Calculations on YAgSn (space group P63mc) with GGA-PBEsol yield an atomic volume of 22.9 Å³ per atom. Calculations on Mg4CuGa (space group I422) (at 4 gigapascals) with PET-MAD-S 1.6 (machine-learned potential) yield an atomic volume of 17.7 Å³ per atom. Calculations on ordered Nb0.5Ta0.5S1.25Se0.75 (space group P3m1) (at 3 gigapascals) with r2SCAN+D3(BJ) yield an atomic volume of 19.1 Å³ per atom. With r²SCAN, we obtain for tetragonal Cu3AsS4 an atomic volume of 18.1 Å³ per atom. In the lab, Cu3AsS4 (Pmn21) shows a volume of 18.46 Å³/atom (diffraction). Calculations on MgZrRuRh (space group F-43m) with GGA-PBEsol yield an atomic volume of 15.8 Å³ per atom. With PET-OMat-S (machine-learned potential), we obtain for TiCu4 (space group I4/m) an atomic volume of 12.7 Å³ per atom. With SevenNet-l3i5 (machine-learned potential), we obtain for Cr3Mo5 (space group Im-3m) an atomic volume of 14.3 Å³ per atom. Calculations on Na2InBiI6 (space group R3) (ε_biax = -0.5% in the (0001) plane) with GGA-PBEsol yield an atomic volume of 40.3 Å³ per atom. Calculations on Al4P3As (space group R3m) with GFN1-xTB (tight binding) yield an atomic volume of 21.5 Å³ per atom. Calculations on GeCl3F3Si (space group C2/m) (at 2 GPa) with PET-MAD-S 1.6+D3(BJ) (machine-learned potential) yield an atomic volume of 20.2 Å³ per atom. Calculations on epsilon-Bi2O3 with r²SCAN yield an atomic volume of 18.1 Å³ per atom. Measurements on it find a volume of 17.62 Å³/atom (293 K, diffraction). Calculations on PtPd3Ni4 (space group I4/mmm) (ε_biax = -3% in the (001) plane) with EAM (force field) yield an atomic volume of 12.7 Å³ per atom.